Simulation summary

PbZrO3 in Amm2
functional: r2SCAN
volume: 14.7 Å³ per atom
lab value: volume 14.36 Å³/atom (diffraction)

scheelite-type CaMoO4, Te_Ca center, 1 in 8
functional: HSE06
remark: doubtful: a hybrid seldom loses a moment, so this one has probably kept a false state from its start
calculated widest gap near the Fermi level: 1.943 eV
calculated gap between filled and empty levels: 1.724 eV
net spin moment of the cell: 0.000 μB
largest spin moment on one atom: 0.509 μB
lab value: undoped CaMoO4 (I41/a): band gap 3.87 eV (powder, optical band gap)

MnFe2Co8Ni in Cmm2, (010) surface, 10.5 Å film
functional: HSE12
density of states within about 0.2 eV of the Fermi level: 0.177 states/eV per atom
spin polarisation near the Fermi level: 11.30 %
largest spin moment on one atom: 3.838 μB

chalcopyrite As2CdSn, Te_Sn center, 1 in 8
functional: PBEsol
substitution energy: 1.81 eV